Computed values

DFT-r2SCAN gives Rh4Sn7 in I4mm a root-mean-square Fermi speed ⟨v_F²⟩^(1/2) of 5.27 10⁵ m/s.
DFT-r2SCAN gives PrCu2Si2 in I4/mmm (remark: 4f moments left out) a total magnetic moment per atom of 0.00 μB/atom.
DFT-HSE06 predicts that CaZn3O4 in I-42m has a theoretical band-gap energy of 3.15 eV.
DFT-HSE06 gives Si2OBr2 in C2/m a theoretical minimum vertical gap between the valence and conduction bands of 1.65 eV.
r2SCAN+rVV10 gives ordered Hg0.5Cd0.5 in P4/mmm an E_f of 0.00 eV per atom. As measured, HgCd (phase not stated) has a formation enthalpy of -1.96 kcal/mol.
DFT-r2SCAN gives Mg6SbPN2 in I4/mmm a mean atomic volume of 15.4 Å^3/atom.
DFT-HSE06 predicts that LiCl in F-43m has a theoretical band-gap energy of 7.45 eV. Measurements on LiCl (NaCl structure, Fm-3m) find a band gap of 9.5 eV (approximate value).
PET-OMAD, Reuss's bound at 300 K (on a structure that the potential relaxed and DFT didn't) predicts that HfTi2B4 in Immm has a MLIP-predicted bulk modulus (Reuss average) at room temperature of 196 GPa.
DFT-HSE06 predicts that Hg2SnSe4 in I-42m has a theoretical band-gap energy of 1.19 eV.
r2SCAN, of the electrons alone, at long wavelengths gives natrolite (Na2Al2Si3O10·2H2O) an optical index n of 1.484 and an optical birefringence of 0.012. Experiment gives it a refractive index of 1.49 (natrolite, at 589 nm) and a size of the birefringence of 0.013 (natrolite, at 589 nm).
DFT-r2SCAN predicts that NbPS in Immm has a highest Γ-point phonon frequency without LO–TO splitting of 424 cm^-1, a lowest optical phonon frequency of 137 cm^-1 and a r.m.s. frequency √⟨ω²⟩ of the vibrational modes of 263 cm^-1.
DFT-r2SCAN predicts that AuF (gold monofluoride) in P6_3/mmc has an E_f of -0.44 eV per atom.
PBE, from the optical spectrum gives Ta2BS2 in P-3m1 (wavelength: 633, thickness: 10) a free-carrier plasma energy of 3.80 eV.
DFT-HSE06 predicts that KZnSb in P63/mmc has a mean atomic volume of 31.7 Å^3/atom. In experiments on it, the volume is 31.24 Å³/atom (diffraction).
an independent-particle absorption spectrum (r2SCAN, shifted to HSE06's gap) predicts that BaYCuS3 in Cmcm has an independent-particle electronic dielectric constant of 5.77, a Δn(ω→0) in the IPA of 0.074, a n(0) (IPA) of 2.40, a variation of the optical absorption onset with polarisation of 0.47 eV and a theoretical absorption onset relative to the band gap of 0.64 eV.
r2SCAN+rVV10 gives In2TeSe2 in I4_1md a theoretical Kane energy parameter of the lowest vertical band-to-band transition of 5.11 eV and a theoretical absorption onset relative to the band gap of 0.06 eV.
DFT-r2SCAN gives PdBe3 in Pm-3m a theoretical band-gap energy of 0.00 eV.
r2SCAN+rVV10 predicts that double perovskite Cs2CuSbCl6 has a hole effective mass in the heaviest direction of 0.46 m0, a splitting between the top two valence bands at the VBM of 0.61 eV, a smallest splitting between the lowest and next conduction bands near the conduction band minimum of 1.89 eV, a smallest separation ΔE_min to the next band for near-edge hole states of 0.51 eV, a largest effective mass of either carrier type along any direction of 0.46 m0 and a heavier of the conduction- and valence-band DOS masses of 1.23 m0.
a calculation of effective masses (r2SCAN on HSE06's structure, without spin-orbit coupling) gives Na3AgS2 in Ibam a hole effective mass in the lightest direction of 1.46 m0, a hole effective mass in the heaviest direction of 2.03 m0, a splitting between the top two valence bands at the VBM of 0.20 eV, a smallest splitting between the lowest and next conduction bands near the conduction band minimum of 0.75 eV and a smallest separation ΔE_min to the next band for near-edge hole states of 0.03 eV.
r2SCAN with independent particles and optB86b-vdW's gap, at long wavelengths predicts that Bi(NH2)S in Immm has a Δn(ω→0) in the IPA of 2.508 and a n(0) (IPA) of 3.55.
DFT-r2SCAN gives Na5YO4 in Immm an E_f of -1.98 eV per atom.
DFT-r2SCAN gives SrPb(CO3)2 in R3m a crystallographic density Dx of 5.31 g/cm³, an E_compound − E_competing phases of 25 meV/atom and a crystal binding energy relative to isolated atoms of 5.64 eV per atom.
DFT-r2SCAN predicts that SrCaBe4Si4 in P2/m (spin polarization neglected) has a mean atomic volume of 15.7 Å^3/atom.
Boltzmann equation in PET-MAD, on a structure that the potential relaxed and DFT didn't predicts that La2CoAlO6 in R-3 (temperature: 300) has a MLIP-BTE ⟨κ_lat⟩ at room temperature of 5.15 W/(m K), a BTE-calculated κ_latt in the direction of easiest heat flow at room temperature (ML interatomic potential) of 6.13 W/(m K), a phonon thermal conductivity κph in the direction where it is lowest, from the Boltzmann equation with an ML potential at room temperature of 4.65 W/(m K), a κL anisotropy (max/min) at room temperature from the phonon BTE with an ML potential of 1.32, an isotopically pure mean κL at room temperature (MLIP, BTE) of 5.15 W/(m K) and an average phonon linewidth as a percentage of frequency at room temperature from a BTE calculation with a machine learning potential (MLP) of 2.5 %.